DFT results

Crystal	Symmetry	Case	Functional	Remark	Result	lab value
Ba3O2Se	I4/mmm	-	PBEsol	-	ΔH_f -2.15 eV/atom	-
Ge4S2SeTe	Pm, No. 6	+1% biaxial strain parallel to (001)	HSE06@PBE	-	theoretical bandgap energy 1.24 eV	-
triiron tetraoxide (Fe3O4)	Fd-3m, No. 227	-	LDA	doubtful: it includes the strain energy of another functional's geometry	ΔH_f -1.49 eV/atom	formation enthalpy = -1117.1 kJ/mol (magnetite, 298 K)
Pb7Bi4Se13	C2/m	+1% uniaxial strain along [100]	LDA	-	atomic volume 27.7 Å³/atom	unstrained Pb7Bi4Se13 (C2/m): volume = 28.43 Å³/atom (100 K, diffraction)
Ta3Mo	P2/m, No. 10	-	PBEsol	-	ρ_calc 15.57 g cm⁻³; mean nearest-neighbor separation 2.774 Å; lattice parameter a 2.842 Å; unit-cell parameter b 4.550 Å; unit-cell edge length c 5.358 Å; ∠(a, c) of the conventional cell 100.5 degrees	-
PtNi2RuAl2	P4mm, No. 99	-	PBE	-	bulk resistivity × MFP, c direction 14.26 10⁻¹⁶ Ω m²	-
AgInSSe	R3m	-	PET-OMat-S (machine-learned potential)	-	ΔH_f -0.34 eV/atom	-
HfSi5N8	I-4, No. 82	at the lattice parameters of GeSi5N8	PBEsol	-	mean nearest-neighbor separation 1.728 Å; average distance from the Hf site to its 4 nearest neighbors 1.947 Å	-
NiIrCo	P3m1, No. 156	+4.5% shear deformation between [0001] and [11-20]	PBEsol	doubtful	N(E) within ~0.4 eV of E_F 1.410 states/eV per atom; largest local magnetic moment (spin contribution) 1.609 μ_B; energy relative to the unstrained structure 9.191 meV per atom; shear stress σ_s 5.431 GPa	-
BAl2P2As	Imm2, No. 44	-	PET-OMAD-S (machine-learned potential)	-	bulk modulus K 94 GPa	-
Au2AlPbO4	P-6m2, No. 187	+1% biaxial strain parallel to (0001)	PBE	-	lattice parameter a 3.216 Å; unit-cell edge length c 25.72 Å; ρ_calc 9.979 g cm⁻³; mean nearest-neighbor separation 2.082 Å; minimum distance from Al to its nearest neighbors 2.050 Å; longest Al–neighbour distance in the first coordination sphere 2.051 Å	-
FeNbS4	Cmmm, No. 65	-	MACE-MPA-0 (machine-learned potential)	-	highest zone-center phonon frequency of the computed cell 350.6 1/cm	-
ordered SrI0.25Br1.75	Cm, No. 8	-	PET-OMAD-S (machine-learned potential)	-	ΔH_f -2.19 eV/atom	-
LiScO2	R-3m	-	PBEsol	doubtful	hole conductivity effective mass (directional harmonic mean) 1.516 m₀	-
ordered Ta0.5Nb0.5C	Pmm2, No. 25	-	PBEsol	-	bulk modulus K 299 GPa	-
rhombohedral ferric fluoride	-	+1.5% biaxial strain parallel to (0001)	r2SCAN	-	net magnetic moment μ 0.00 μB/atom	-